ordered W0.5Mo0.5S1.5Se0.5 [Cm] was studied in PBE+D3(BJ), where its total (electronic + ionic) dielectric constant equals 13.0. Zr2Rh [I4/mcm] was studied in r2SCAN (remark: without LO-TO splitting), where its highest Γ-point phonon frequency equals 202 cm-1. TiTaSe2Te2 [P-6m2] was studied in rev-vdW-DF2, where its electronic DOS in a window of about ±0.2 eV centered on the Fermi energy equals 0.782 states/eV per atom. Within WC, matlockite (PbFCl) is found to have a hole effective mass (harmonic mean over directions) of 1.526 m_0. magnesite (MgCO3) [R-3c] (+3.6% [11-20] uniaxial strain) was studied in PBE+D3, where its mean atomic volume equals 9.9 A^3/atom. Measurements on unstrained MgCO3 (R-3c) find a volume of 9.31 Å³/atom (297 K, diffraction). A sheet of WSeTe was studied in r²SCAN+rVV10 (remark: doubtful), where its electron affinity equals 3.90 eV. Within rigid-ion Morse (force field), ZrGe2SiO8 [Immm] is found to have a configurational energy (Cmm2 ordering taken as zero) of 2.033 meV atom⁻¹. Ti3SiC4 [P-43m] was studied in r2SCAN, where its electron effective mass m* equals 0.78 m_0. γ-GaSe [R3m] (+1.6% (0001) biaxial strain) was studied in vdW-DF, where its mean atomic volume equals 28.9 A^3/atom. As measured, unstrained GaSe (P63/mmc) has a volume of 24.24 Å³/atom (diffraction). Sr2MoMnO6 [P4/mmm] was studied in LDA, where its net magnetic moment μ equals 0.26 Bohr magnetons per atom. Within HSE06@PBE, HfSiO4 [P-4m2] is found to have a calculated bandgap energy of 3.82 eV. Experimentally, HfSiO4 (amorphous) has a band gap of 6.0 eV. Within PBE+U, EuNi4C [P6/mmm] is found to have a lattice parameter along the a axis of 5.139 Å and a cell length c of 6.696 Å. ordered Na0.25Li0.75Ta0.5Nb0.5O3 [Cm] (-1.5% (001) biaxial strain) was studied in PBE, where its strain energy E_s equals 3.006 meV atom⁻¹ and its direction-averaged in-plane stress σ_ip (positive for tension) equals -1.954 GPa. Within GFN1-xTB (tight binding), GeSi3C3Sn [Pmm2] (-1.5% [100] uniaxial strain) is found to have an electronic DOS in a window of about ±0.2 eV centered on the Fermi energy of 0.184 states/eV per atom, a strain energy E_s of 1.852 meV atom⁻¹ and a uniaxial normal stress (compression negative) of -3.164 GPa. Within PBEsol, HfTaAl3C4 [P-6m2] (-0.8% uniaxial strain along [1-100]) is found to have a lattice parameter along the a axis of 3.274 Å, a cell length c of 21.71 Å, a volumetric mass density of 8.002 g/cc, an average nearest-neighbor distance ⟨d_NN⟩ of 2.062 Å, a distance from tantalum to the closest atom in its first coordination shell of 2.218 Å and a maximum first-shell bond length around tantalum of 2.409 Å. LiCu3O2 [R-3m] was studied in PBE+D3(BJ), where its electron effective mass m* equals 1.15 m_0. Within MACE-MPA-0 (machine-learned potential), calcite CaCO3 is found to have a mean atomic volume of 12.6 A^3/atom. Measurements on CaCO3 (R-3c) find a volume of 12.29 Å³/atom (298 K, diffraction). A 2D sheet of MnGa2S4 (+0.75% in-plane biaxial strain) was studied in PBE+rVV10L, where its calculated bandgap energy equals 0.00 eV. Within PET-OMAD-S (machine-learned potential), Sc3InAl2N6 [Cm] is found to have a G_H of 56.66 GPa, an E_VRH of 151.2 GPa, a ν (Hill average) of 0.335, a longitudinal wave velocity of the polycrystalline aggregate of 7.433 km/s, a polycrystalline shear wave velocity of 3.706 km/s and a Θ_D (elastic) of 526.4 K. ScTaPt2 [Amm2] was studied in PBEsol, where its mean atomic volume equals 16.8 A^3/atom. Within PET-OMAD-S (machine-learned potential), In6N5P [P3m1] (-1.6% (0001) biaxial strain) is found to have a strain energy E_s of 5.603 meV atom⁻¹ and a direction-averaged in-plane stress σ_ip (positive for tension) of -3.384 GPa. Pd3As2Se2 [C2/m] (shear strain of +3.6% between the [010] and [001] directions) was studied in optB88-vdW, where its electronic DOS in a window of about ±0.4 eV centered on the Fermi energy equals 0.380 states/eV per atom. Within PBE, ordered Zn0.25Hg0.75Se [P-43m] is found to have an E_f of -0.32 eV per atom. Within r2SCAN, ordered Hf0.25Zr0.375Ti0.375Si [Pmm2] (at a pressure of 9 GPa) (remark: doubtful: the cell's symmetry or starting geometry may have kept it from a lower structure) is found to have an electronic DOS in a window of about ±0.4 eV centered on the Fermi energy of 0.481 states/eV per atom.